DFT results

hybrid DFT (HSE06) run on γ-Ca2SiO4 [Pnma] finished: electronic permittivity = 2.71, lowest optical vibration at Γ = 81 cm⁻¹, highest vibration at Γ, with the longitudinal shift = 1020 cm⁻¹
r2SCAN, harmonic run on Y2MgGe2 [P4/mbm] finished: lowest optical phonon at Γ (negative if imaginary) by r2SCAN = 102 cm⁻¹, highest phonon at Γ without the LO shift by r2SCAN = 247 cm⁻¹, lowest phonon among the waves that double the cell (negative if imaginary) by r2SCAN = 78 cm⁻¹, most imaginary phonon (negative, or 0 if there is none) by r2SCAN = 0 cm⁻¹, top of the phonon spectrum by r2SCAN = 255 cm⁻¹, mean phonon frequency by r2SCAN = 162 cm⁻¹
DFT (r2SCAN) run on Sr2MgGe3 [Pnma] finished: net magnetic moment = 0.00 μB/atom
hybrid DFT (HSE06) run on alpha-quartz SiO2 [P3221] finished: calculated least direct gap = 8.08 eV; vs expt.: SiO2 (P42/mnm): optical gap = 8.75 eV (single crystal, 290 K, optical absorption threshold)